Calculated properties

[r²SCAN] monoclinic Sr₂Zr₃O₈ (strontium zirconium oxide) [C2/m, #12], at p = 8 GPa: volume = 14.5 Å³/atom
[optPBE-vdW] rhombohedral NaScAg₂Cl₆ (sodium scandium silver chloride) [R3, #146], at p = 1.5 GPa: volume = 23.5 Å³/atom
[GGA-PBEsol] rhombohedral SrGeF [R3̄m, #166]: volume = 20.5 Å³/atom
[revTPSS] hexagonal RbAlPH [P6₃mc, #186]: volume = 21.8 Å³/atom
[HSE12s] tetragonal MgIr₂Sn₂ intermetallic [P4/nmm, #129]: volume = 20.3 Å³/atom
[HSE] rhombohedral HgSiCl₆ [R3̄, #148]: volume = 23.0 Å³/atom
[HSE] KAu2AsO4 [I222]: volume = 18.2 Å³/atom
[GGA-PBEsol] tetragonal MnPd intermetallic [P4/mmm, #123] (remark: not the ground state): volume = 14.4 Å³/atom; vs experimental value: volume = 14.84 Å³/atom (diffraction)
[r²SCAN] tetragonal Sr₃AlO₄F [I4/mcm, #140]: volume = 14.2 Å³/atom
[PET-OMat-S (machine-learned potential)] Nb2Mn3Au [P63/mmc]: volume = 14.4 Å³/atom
[optB88-vdW] r-BN, at p = 4.5 GPa: volume = 8.2 Å³/atom; vs experimental value: BN (F-43m) at ambient pressure: volume = 5.91 Å³/atom (diffraction)
[DFT-LDA] rhombohedral KCrF₆ (potassium chromium fluoride) [R3̄, #148], ferromagnetic alignment: volume = 12.3 Å³/atom
[PET-MAD-S 1.6 (machine-learned potential)] orthorhombic Ag₃Ge (silver germanide) [Pmmn, #59]: volume = 17.3 Å³/atom
[DFT-LDA] monoclinic GeClBr [C2/m, #12] (remark: doubtful: it relaxed to a cell whose proportions differ from the given one's by over 8%): volume = 25.6 Å³/atom
[EAM (force field)] rhombohedral CoCu₃Al₃ intermetallic [R3m, #160] (remark: doubtful: it relaxed to a cell whose proportions differ from the given one's by over 8%): volume = 13.9 Å³/atom
[rev-vdW-DF2] In2AlGaSe6 [R3m], -0.75% uniaxial strain along [11-20]: volume = 25.8 Å³/atom
[r²SCAN] orthorhombic Pb₂HgSnS₄ (lead mercury tin sulfide) [Pmm2, #25]: volume = 24.7 Å³/atom
[PET-OMat-S (machine-learned potential)] monoclinic VCoFe₆Pt₂Ni₆ [Cm, #8]: volume = 12.0 Å³/atom
[r²SCAN] ZrTi2MoN4 [R3m], -1.5% biaxial strain in the (0001) plane: volume = 10.1 Å³/atom
[r²SCAN] Co3Ge [Cmcm], no spin: volume = 10.9 Å³/atom
[r²SCAN+SOC] PtAgIr6 [P4/mmm]: volume = 14.7 Å³/atom
[r²SCAN] monoclinic CoIrGe₂ (cobalt iridium germanide) [P2₁, #4], uniaxial [001] strain of +1.6%: volume = 13.8 Å³/atom
[GGA-PBEsol] monoclinic Sn₇Si₅ (tin silicide) [Pm, #6]: volume = 27.6 Å³/atom
[GGA-PBEsol] rhombohedral In₄AlN₄As [R3m, #160], uniaxial [0001] strain of +1.2%: volume = 16.5 Å³/atom